First-principles data

delafossite LaCuO2 | optB86b-vdW | volume per atom 18 Å³/atom; vs observed: volume = 18.10 Å³/atom (diffraction)
zircon-type HoVO4 | r²SCAN | elastic stiffness constant C33 327 GPa | elastic stiffness constant C44 49.8 GPa | elastic stiffness constant C66 19.8 GPa; vs observed: C33 = 310.5 GPa, C44 = 48.5 GPa, C66 = 16.1 GPa
Pt1 Se2 [P-3m1], structure from r2SCAN with the rVV10 vdW correction | PBEsol+DMFT at 600 K with a fixed double counting, paramagnetic | computed band gap 0.0 eV; vs observed: Pt1 Se2 (1T, P-3m1): band gap = 0.62 eV (film, bilayer, scanning tunneling spectroscopy)
Ba3 Er2 P4 S16 [Pbcn] | GGA-PBEsol | volume per atom 24 Å³/atom; vs observed: volume = 24.56 Å³/atom (293 K, diffraction)